Computed values

Crystal & Symmetry & System & Functional & Remark & Result & experiment \\
\hline
Ba$_2$ZnTeO$_6$ & I4/mmm, tetragonal & K$_\text{Ba}$, 1 in 6 & PET-OMat-S (machine-learned potential) & - & substitution energy 4.17 eV & - \\
monoclinic ZrO2 & P21/c & - & PBEsol & - & lattice constant a 5.129 Å; lattice constant b 5.212 Å; lattice constant c 5.296 Å & a = 5.145, b = 5.208 Å (monoclinic (baddeleyite), on the paper's own axes) \\
sellaite (magnesium fluoride) & - & - & r2SCAN+D4 & - & mean electronic relative permittivity 1.953; long-wavelength refractive index (mean over directions) 1.397; birefringence (extraordinary less ordinary index) 0.013 & electronic permittivity = 1.91 (rutile), refractive index = 1.38 (approximate), size of the birefringence = 0.012 (single crystal, at 589.3 nm) \\
delafossite PdCoO$_2$(11$\bar{2}$0) surface & - & 5.6 Å film & PBE & - & density of states within about 0.2 eV of the Fermi level 0.685 states/eV per atom & - \\
La2Pd2Pt2Ga3Al3 & P-3m1 & - & PW91 & doubtful: it includes the strain energy of another functional's geometry & energy of mixing from La2Pd4Ga3Al3 and La2Pt4Ga3Al3 in the P6/mmm structure -4.401 meV/atom & - \\
zinc blende gallium phosphide(110) surface & F$\bar{4}$3m, cubic & 5.8 Å film & RPBE & - & surface energy 0.67 J/m² & surface energy = 1.9 J/m² (zinc-blende, (110) face) \\
RuNiAl4 & R-3m & Cu substituting for Ru, 1 in 4 & PBEsol & - & lattice constant a 4.037 Å; lattice constant c 19.94 Å; mean distance from the doped site to its 8 nearest neighbours 2.517 Å; change in volume per atom -0.474 % & - \\
Ti-Mo-Co-Al compound TiMoCoAl$_5$ & P4/mmm, tetragonal & vanadium atom occupying a Mo lattice site, 1 in 4 & PBE & - & density of states within about 0.4 eV of the Fermi level 0.776 states/eV per atom & - \\
SbNiO$_3$ & R3, rhombohedral & Sb$_\text{Ni}$ (q = 0) (site 1 of 2), 40-atom cell & r2SCAN & - & net spin moment of the cell 1 μB; largest spin moment on one atom 1.579 μB & - \\
RuCoNi3Al5 & Amm2 & - & PBE & - & formation energy -0.66 eV per atom & - \\
GaAl$_3$As$_3$Bi & R3m, rhombohedral & - & HSE06 & - & computed gap between filled and empty levels 0.161 eV & - \\
MgSn5O6 & Pmm2 & sheet, 1 layer & r2SCAN+D3(BJ) & doubtful & hole mass (harmonic mean over directions) 4.334 m_e & - \\